DFT results

| Formula | Symmetry | System | Theory | Remark | Result | expt. |
|---|---|---|---|---|---|---|
| bcc tantalum metal | - | - | r²SCAN+SOC | - | volume 18 Å³ per atom | volume 18.01 Å³/atom (diffraction) |
| Sc6SbAs3Se2 | C2 | - | r²SCAN+SOC | - | ΔEf -1.6 eV atom⁻¹ | - |
| BaCd2O3 | P-3m1 | - | PBEsol | doubtful: two programs disagree under PBEsol | average lattice thermal conductivity at 300 K 2.343 W/m-K; basal-plane (⊥ c) lattice thermal conductivity at T = 300 K 2.178 W/m-K; mean κ_lat of the monoisotopic crystal at T = 300 K 2.351 W/m-K | - |
| Y4TeSe3F4 | Cm | - | DD-RSH-CAM | - | calculated band-gap energy 2.3 eV | - |
| Sc2HfIr2 | P-3m1 | - | r2SCAN | - | phonon-induced electrical resistivity parallel to the basal plane at 300 K 16.52 μΩ·cm; c-axis ρe-ph at 300 K 14.71 μΩ·cm; λ 0.280; electronic mean free path ℓ at 300 K 9.502 nm | - |
| TaTiHf3NbSi4 | Pm | - | r²SCAN+D3(BJ) | - | volume 16 Å³ per atom | - |
| La2Y3Ta2O12 | C2/m | - | LDA | doubtful: it includes the strain energy of another functional's geometry | ΔEf -3.7 eV atom⁻¹ | - |
| Au2CrO2 | P-3m1 | -1% (0001) biaxial strain | PBEsol | - | lowest Γ-point phonon frequency excluding acoustic modes (imaginary reported as negative) 23.28 1/cm | - |
| Ta4NiIr7 | C2/m | -1% (001) biaxial strain | r²SCAN+rVV10+SOC | - | volume 15 Å³ per atom | - |
| Cs3Li3Bi2 | R-3m | - | PBEsol | - | bulk modulus B0 12 GPa | - |
| Na4HClBr2 | P2/m | - | r²SCAN+D4 | - | volume 23 Å³ per atom | - |
| AgBiF4 | P4/mmm | - | r2SCAN | doubtful: two programs disagree under PBEsol | εs 52 | - |
| SrB2O4 (strontium metaborate) | Cccm | - | SevenNet-l3i5 (machine-learned potential) | without LO-TO splitting | top zone-centre optical mode 1145 1/cm | - |
| RuIr | Pmma | - | BEEF-vdW | - | volume 14 Å³ per atom | - |
| ZnTiN2 (zinc titanium nitride) | I-42d | (001) biaxial strain, ε∥ = +4.5%, ε⊥ = 0 | HSE06 | - | calculated smallest direct gap 3.627 eV | - |
| CoCu2In2 | P3m1 | at a pressure of 16 GPa | r²SCAN+rVV10 | - | density of states within about 0.2 eV of the Fermi energy 0.489 states/eV per atom; spin polarization near the Fermi level -45.07 %; max. atomic spin moment ms 1.333 μB | - |
| ScIn2Ga2N5 | Imm2 | - | PBEsol | - | bulk modulus B0 155 GPa | - |
| VTl2F4 | I4/mmm | +2.4% (001) biaxial strain | AM05+U | - | total magnetic moment per atom 0.4 Bohr magnetons per atom | - |
| CrCuTe4 | P2/m | -3% biaxial strain in the (100) plane | r2SCAN | - | volume 26 Å³ per atom | - |
| rock-salt PbSe | Fm-3m | -3.6% uniaxial strain along [111] | N12 | - | E_strained − E_unstrained 5.553 meV atom⁻¹; uniaxial stress σ (positive in tension) -1.599 GPa | - |
| LiMgZn3Al | R3m | - | HSE06 | - | volume 17 Å³ per atom | - |
| In5Ga2P5As2 | R3m | +1.5% biaxial strain in the (0001) plane | PBEsol | - | lowest Γ-point phonon frequency excluding acoustic modes (imaginary reported as negative) 29.77 1/cm | - |
| Au3Pd2 | I4/mmm | - | LDA | doubtful: it includes the strain energy of another functional's geometry | ΔEf -0.1 eV atom⁻¹ | - |
| Pt6SiGe3 | C2/m | +1.6% strain along [100], no Poisson relaxation | HSE06 | - | density of states within about 0.2 eV of the Fermi energy 0.301 states/eV per atom; E_strained − E_unstrained 3.308 meV atom⁻¹; uniaxial stress σ (positive in tension) 4.188 GPa | - |